| compound | space group | method | isotropic shear modulus [GPa] | isotropic Young's modulus [GPa] | isotropic Poisson's ratio | elastic constant C11 [GPa] | elastic constant C12 [GPa] | elastic constant C13 [GPa] | expt. |
|---|---|---|---|---|---|---|---|---|---|
| skutterudite CoAs3 | Im-3 | vdW-DF3-opt2 | 86.7 | 209 | 0.205 | 252 | 51.2 | 51.2 | - |
| δ′-LiAl3 | - | PBE | 43.1 | 106 | 0.226 | 131 | 30.9 | 30.9 | - |
| monoclinic NdPO4 | - | r2SCAN | 62.5 | 161 | 0.287 | 273 | 73.3 | 75.4 | shear modulus 61 GPa (monazite), Young's modulus 157 GPa (monazite) |
| Nb2SnC MAX phase | - | PBE | 81.4 | 209 | 0.285 | 258 | 98.3 | 123 | Young's modulus 216 GPa (211 MAX phase) |
| orthorhombic YAlO3 | - | B3LYP | 119 | 298 | 0.252 | 310 | 138 | 119 | - |
| cubic BaZrO3 | - | PBE+D3 | 95.7 | 238 | 0.245 | 308 | 79.6 | 79.6 | shear modulus 103 GPa (cubic perovskite), Young's modulus 243 GPa, Poisson's ratio 0.237 (polycrystal, 96% dense, 298 K) |
| modified-fluorite RuO2 | - | r2SCAN+rVV10 | 162 | 406 | 0.251 | 459 | 178 | 178 | - |
| 1T-TiSe2 | - | HSEsol | 23.1 | 55.4 | 0.200 | 119 | 24.9 | 7.5 | C11 120 GPa (trigonal, single crystal, inelastic neutron scattering), C12 42 GPa |
| hcp Hf | - | OFR2 | 60.7 | 155 | 0.274 | 195 | 74.1 | 70.6 | shear modulus 56 GPa (hcp, polycrystal, 298 K), Young's modulus 141 GPa (97.0 wt% Hf, 2.8 wt% Zr), Poisson's ratio 0.29 (298 K), C11 181.1 GPa (α, hcp, single crystal, 298 K, adiabatic), C12 77.2 GPa (hcp, single crystal, 298 K, contains 4.1 mass% Zr), C13 66.1 GPa (single crystal, 300 K) |
| lillianite Pb3Bi2S6 | - | PBE+D3 | 16.2 | 44.2 | 0.363 | 96.0 | 41.9 | 32.6 | - |
| Ca2N | R-3m | optB88-vdW | 16.4 | 42.9 | 0.307 | 105 | 29.3 | 7.0 | - |
| CsCl-type TmCd | Pm-3m | revPBE+D3 | 31.8 | 82.4 | 0.294 | 86.0 | 56.9 | 56.9 | - |
| NaOsO3 | Pnma | RPBE | 87.3 | 218 | 0.249 | 254 | 67.6 | 122 | - |
| MgO | Fm-3m | revPBE+D3 | 134 | 314 | 0.172 | 316 | 81.6 | 81.6 | shear modulus 131 GPa (periclase, 298 K, isotropic aggregate (VRH)), Young's modulus 300 GPa (rock-salt), Poisson's ratio 0.18 (cubic), C11 286 GPa (periclase, single crystal, 298 K), C12 95.4 GPa (rocksalt, single crystal, Brillouin scattering) |
| B2 NiAl | - | OFR2 | 79.6 | 207 | 0.301 | 224 | 149 | 149 | shear modulus 71.5 GPa (polycrystal, 295 K), Young's modulus 206 GPa (B2), Poisson's ratio 0.307, C11 212 GPa, C12 135.4 GPa (single crystal) |
| CuAs2O4 | P42/mbc | vdW-DF-cx | 11.1 | 29.9 | 0.352 | 32.9 | 29.4 | 18.0 | - |
| spinel ZnGa2O4 | Fd-3m | PBEsol | 81.9 | 214 | 0.309 | 257 | 152 | 152 | Young's modulus 227 GPa (polycrystal) |
| BaMnF4 | Cmc21 | vdW-DF3-opt2 | 21.2 | 56.5 | 0.330 | 136 | 42.1 | 59.2 | - |
| rocksalt PbTe | - | PBE+D3 | 26.6 | 66.2 | 0.242 | 124 | 2.0 | 2.0 | shear modulus 23.1 GPa, Young's modulus 56.9 GPa, Poisson's ratio 0.26, C11 107.2 GPa (altaite, 298 K), C12 7.7 GPa (altaite, 298 K) |
| CaCu5-type LaNi5 | P6/mmm | PBE | 58.6 | 154 | 0.311 | 202 | 107 | 87.0 | shear modulus 62.34 GPa (polycrystal, 0 K, resonant ultrasound), Young's modulus 162.8 GPa (0 K, resonant ultrasound), Poisson's ratio 0.31 (ultrasound), C11 190 GPa (hexagonal), C12 96.9 GPa (hexagonal), C13 84.8 GPa (hexagonal) |
| wurtzite ZnO | P63mc | SCAN | 46.9 | 128 | 0.363 | 222 | 128 | 114 | shear modulus 44.2 GPa, Young's modulus 120 GPa (303 K), Poisson's ratio 0.351 (ceramic, 298 K, 0.5% porosity), C11 209 GPa (bulk), C12 121.1 GPa (single crystal), C13 105.1 GPa (zincite, single crystal, 298 K) |
| pyrochlore Y2Ti2O7 | Fd-3m | B3LYP | 108 | 273 | 0.269 | 357 | 117 | 117 | C11 329.5 GPa (single crystal, resonant ultrasound spectroscopy) |
| cubic BN | - | optB88-vdW | 382 | 854 | 0.117 | 782 | 166 | 166 | shear modulus 405 GPa (cubic, polycrystal, 298 K, binderless sintered, grain size 2-12 um), Young's modulus 850 GPa (cubic, polycrystal, bulk, 100 nm indent depth, nanoindentation), Poisson's ratio 0.15 (cubic), C11 820 GPa (cubic, 298 K), C12 190 GPa (cubic (c-BN)) |
| rhombohedral BiFeO3 | R3c | r2SCAN0 | 43.2 | 113 | 0.313 | 232 | 108 | 30.7 | C11 215 GPa (by acoustic pump-probe spectroscopy, on a single crystal) |
| body-centered tetragonal NbO2 | I41/a | BEEF-vdW | 81.1 | 214 | 0.322 | 323 | 124 | 145 | shear modulus 97.7 GPa (tetragonal, 298 K, Hill average from single-crystal constants, ultrasonic pulse), Poisson's ratio 0.319 (tetragonal, 296 K, Hill average from single-crystal constants, ultrasonic pulse), C11 433 GPa (295 K, ultrasonic velocities), C12 93 GPa (295 K, ultrasonic velocities), C13 171 GPa (low-temperature phase (distorted rutile), single crystal, low temperature) |
| CaFeSi2O6 hedenbergite | - | PBE0 | 48.1 | 126 | 0.307 | 200 | 79.9 | 62.3 | shear modulus 61 GPa (hedenbergite) |
| Eu | Im-3m | PBE | 8.65 | 21.6 | 0.250 | 18.0 | 12.6 | 12.6 | Eu (bcc, Im-3m): shear modulus 7.9 GPa (300 K), Young's modulus 18.2 GPa, Poisson's ratio 0.152 |
| rock-salt TaC | Fm-3m | r2SCAN+rVV10 | 236 | 576 | 0.223 | 771 | 134 | 134 | shear modulus 220 GPa (B1, 300 K), Young's modulus 579 GPa, Poisson's ratio 0.24 (experiment of Brown et al. 1966), C11 550 GPa (B1, single crystal, neutron data), C12 150 GPa (B1, single crystal, neutron data) |
| chalcopyrite AgGaS2 | I-42d | PBE | 21.2 | 56.9 | 0.343 | 81.2 | 52.1 | 51.4 | shear modulus 19 GPa, Young's modulus 52 GPa, Poisson's ratio 0.37, C11 87.9 GPa (tetragonal, single crystal, 298 K), C12 58.4 GPa (tetragonal, single crystal, 298 K), C13 59.2 GPa (chalcopyrite, Brillouin scattering) |
| rock-salt CsF | Fm-3m | optB88-vdW | 11.1 | 29.2 | 0.320 | 55.4 | 12.9 | 12.9 | shear modulus 9.61 GPa (NaCl structure, polycrystal, 298 K, Voigt-Reuss-Hill average of single-crystal constants, from single-crystal elastic constants), Young's modulus 25.41 GPa (NaCl structure, polycrystal, 298 K, Voigt-Reuss-Hill average of single-crystal constants, from single-crystal elastic constants), Poisson's ratio 0.318 (Voigt-Reuss-Hill average of Haussühl's measured elastic constants), C11 44.06 GPa (NaCl structure), C12 13.8 GPa (NaCl structure) |
| Ti2SnC MAX phase | P63/mmc | r2SCAN0 | 114 | 276 | 0.209 | 319 | 94.7 | 69.5 | shear modulus 83.9 GPa, Young's modulus 207.4 GPa, Poisson's ratio 0.24 |
| CeS | Fm-3m | LDA | 57.1 | 145 | 0.270 | 286 | 14.8 | 14.8 | - |